Calculated properties

When monoclinic lead bromide hydroxide (Pb(OH)Br) (space group #12) is calculated with an optimally tuned hybrid (PBE-based, with a spin-orbit correction), the calculated smallest vertical gap minus fundamental gap at the optimally tuned hybrid level is 0.03 eV.
When cubic TiTa3N4 (space group #221) is calculated with r2SCAN, for the best-conducting or the mean polarisation, the lowest plasmon resonance energy (max-conductivity or avg. polarization) is 4.00 eV.
We ran DFT (r2SCAN) on monoclinic Pt3Se4 (space group #10) and found that its magnetic moment is 0.0 μ_B/atom.
We ran DFT (r2SCAN) on tetragonal Cu3AlS4 (space group #121) and found that its bulk modulus B_0 is 89 GPa.
We ran hybrid DFT (HSE06) on Ga2GeS (space group I-42d) (elements: Ge and S) and found that its ΔE for the lowest-energy Ge↔S site swap is 0.96 eV.
We ran rev-vdW-DF2 on monoclinic tetrafluorodiborane (B2F4) (space group #14) and found that its cell volume per atom is 14 A^3/atom. As measured, B2F4 (P21/c) has a volume of 14.07 Å³/atom (diffraction).
We ran hybrid DFT (HSE06) on scheelite-type CaZnF4 and found that its calculated smallest valence-to-conduction band separation at the same k-point is 7.76 eV.
We ran DD-r2SCANH with spin-orbit coupling on monoclinic Sr3TiNb4O15 (space group #7) and found that its smallest vertical gap relative to the band gap E_g, both from DD-r2SCANH is 0.50 eV.
When Ti9SnO20 (space group C2/m) is calculated with r2SCAN with independent particles and HSE06's gap, at long wavelengths, the Δn(ω→0) in the IPA is 0.189 and the index of refraction n(λ → ∞) at the independent-particle level is 2.37.
When monoclinic Ta8InC4 (space group #12) is calculated with DFT (r2SCAN), the bulk modulus B_0 is 235 GPa.
When Li4Co3Sn3Sb2O16 (space group Cm) is calculated with r2SCAN+U+rVV10, the magnetic moment is 0.0 μ_B/atom.
We ran Boltzmann equation in r2SCAN+rVV10 on tetragonal KInTe2 (space group #140) and found that its relative coherence contribution to the lattice thermal conductivity at room temperature (BTE, r2SCAN) is 3.00 %, its r2SCAN Boltzmann-transport lattice thermal conductivity anisotropy (highest/lowest direction) at room temperature is 2.83, its 300 K lattice thermal conductivity (LTC) in the lowest-κ direction from r2SCAN Boltzmann transport calculations is 1.10 W/(m K), its average phonon broadening relative to mode frequency at room temperature from the BTE with the r2SCAN functional is 2.40 % and its isotropic average of the lattice thermal conductivity tensor at room temperature (Boltzmann transport, r2SCAN meta-GGA) is 1.77 W/(m K).